Within DFT-PBEsol, Sc2BiAlO6 (space group R3) is found to have an a-axis length of 5.338 Å, a lattice parameter c of 14.32 Å, a D_calc of 5.948 g/cm³, a mean nearest-neighbour distance of 2.002 Å and an average distance from Sc to its 6 nearest neighbors of 2.119 Å.

nickel monoaluminide (110) (space group P2_13) (9.8 Å thin film) was studied in EAM (force field), where its specific surface energy equals 2.03 J/m^2.

NaLiTaNbO6 (space group R3) was studied in DFT-PBEsol, where its formation energy per atom equals -2.72 eV atom⁻¹.

Within DFT-PBEsol, P substituting for C (PC) (site 1 of 3) in Ti4NbAl2C3 (space group R3m) (sublattice concentration 1/12) is found to have a DOS within ~0.4 eV of EF of 0.375 states/eV per atom.

Within RPBE, a 2D sheet of MoSeTe (space group P-3m1) (2 ML) is found to have an electron affinity (EA) of 3.39 eV.

Within r2SCAN+SOC, VW2N3 (space group Amm2) is found to have a DOS within ~0.4 eV of EF of 0.480 states/eV per atom.

Within DFT-PBE, ordered Hf0.75Zr0.25N (space group I4/mmm) is found to have a DOS within ~0.4 eV of EF of 0.317 states/eV per atom.

Within DFT-PBEsol, SrCaCd4Sb4 (space group C2/m) is found to have a volume of 28.8 Å³/atom.

Within DFT (LDA), zinc-blende indium antimonide (110) (6.8 Å thin film) is found to have a mean nearest-neighbour distance of 2.799 Å, a film thickness measured between the outermost atomic centers of 5.118 Å and a smallest interatomic separation of 2.788 Å.

Within DFT (r2SCAN), Au4Al5Ga3 (space group P-43m) is found to have a DOS within ~0.4 eV of EF of 0.279 states/eV per atom and an E_mix (ref. AuAl2 and AuGa2, both Fm-3m) of 1.837 meV/atom.

A neutral Ta-on-W antisite (TaW) in TaWS2Se2 (space group P3m1) (simulation box of 24 atoms) was studied in PBE+D3(BJ), where its average outward movement of the atoms coordinating the defect site equals 0.025 Å and its max. displacement of host atoms equals 0.036 Å.

Within rev-vdW-DF2, Co substituting for Ni in NiAs-type NiTe (space group P63/mmc) (under +0.5% of biaxial strain in the (0001) plane, 1 in 16) is found to have a DOS within ~0.4 eV of EF of 0.637 states/eV per atom.

Within DFT-PBE, Ni2CuSn (space group Ama2) is found to have a DOS within ~0.2 eV of EF of 0.587 states/eV per atom.

Within DFT (r2SCAN), pyrite-type OsS2 (space group Pa-3) (remark: doubtful: the average over energy may be far from the value at the Fermi level itself, and can even change the other way) is found to have a DOS within ~0.4 eV of EF of 0.036 states/eV per atom.

Fe4Co (space group C2/m) was studied in DFT (LDA) (remark: doubtful: it includes the strain energy of another functional's geometry), where its formation energy per atom equals -0.01 eV atom⁻¹.

The neutral Sn vacancy (VSn) in SnCSi6 (space group R3m) (relative to the pure elements, supercell of 32 atoms) was studied in vdW-DF-cx (remark: doubtful: it includes the strain energy of another functional's geometry), where its defect formation energy equals 1.72 eV.

Within optB86b-vdW, a (001) film of In (about 7 Å thick, with Al for the outermost In) is found to have an electron work function of 3.93 eV.

Within DFT-PBE, the neutral Si vacancy (VSi) (site 2 of 5) in W3GeSi5 (space group Cm) (relative to the pure elements, supercell of 27 atoms) is found to have a defect formation energy of 2.45 eV.

The neutral Zn vacancy (VZn) in Mg2ZnO3 (space group Immm) (relative to the pure elements, supercell of 30 atoms) was studied in PW91 (remark: doubtful: it includes the strain energy of another functional's geometry), where its defect formation energy equals 5.36 eV.

A neutral Ge-on-Si antisite (6-fold site) in GeSi5N8 (space group F-43m) (28-atom cell) was studied in DFT-PBEsol, where its calculated largest eigenvalue gap in the neighborhood of the Fermi level equals 2.870 eV and its calculated energy gap between occupied and unoccupied states equals 2.870 eV.

Within DFT-PBE, the (11-20) surface of delta-WN (space group P-6m2) (10.0 Å film) is found to have a specific surface energy of 1.69 J/m^2.

Within mBJ, the neutral Pb vacancy (VPb) in B1 lead sulfide (simulation box of 32 atoms) is found to have a calculated largest eigenvalue gap in the neighborhood of the Fermi level of 1.206 eV and a calculated energy gap between occupied and unoccupied states of 0.000 eV. In the lab, undoped PbS (Fm-3m) shows a band gap of 0.41 eV (powder, diffuse reflectance).

Within DFT-PBE, the neutral Ge vacancy (VGe) in CdGeNAs (space group P3m1) (relative to the pure elements, supercell of 36 atoms) (remark: doubtful) is found to have a defect formation energy of 3.39 eV.

ordered Al0.5Ga0.5As (space group P3m1) was studied in PBE+D3, where its calculated energy gap equals 0.72 eV.

Within LDA (VWN), 1T-tin diselenide is found to have a calculated direct band gap of 0.636 eV. In the lab, it shows a smallest direct gap of 1.62 eV (CdI2 type (C6), direct transition, optical absorption).

Sc2FeCoRh2 (space group C2/m) was studied in DFT (LDA), where its net spin moment equals 0.49 μB/atom.

Within DFT (r2SCAN), Fe substituting for Co (FeCo) in C15 ZrCo2 (sublattice concentration 1/16) is found to have a DOS spin polarization near EF of -10.12 % and a highest spin magnetic moment among all atomic sites of 2.542 μB.

D022 niobium trialuminide (100) (7.6 Å thin film) was studied in DFT-PBEsol, where its mean nearest-neighbour distance equals 2.687 Å, its film thickness measured between the outermost atomic centers equals 5.771 Å and its smallest interatomic separation equals 2.655 Å.

Within DFT-PBEsol, Al substituting for Co (AlCo) (site 1 of 2) in MgCo3O4 (space group P2/m) (sublattice concentration 1/12) is found to have an a-axis length of 3.000 Å, a lattice constant b of 2.908 Å, a lattice parameter c of 8.248 Å, an average distance from the dopant site to its 6 nearest neighbors of 1.926 Å and a change in average atomic volume of 0.271 %.

hexagonal cadmium telluride (10-10) (15.9 Å thin film) was studied in DFT-PBEsol, where its specific surface energy equals 0.24 J/m^2.

Within SevenNet-0 (machine-learned potential), a neutral Se-on-W antisite in NbWS2Se2 (space group P3m1) (24-atom cell, from the pure elements) (remark: doubtful: it includes the strain energy of another functional's geometry) is found to have a defect formation energy of 4.37 eV.

GaAl2As3 (11-20) (space group P3m1) (8.0 Å thin film) was studied in DFT-PBEsol, where its valence band maximum below the vacuum level equals 5.27 eV.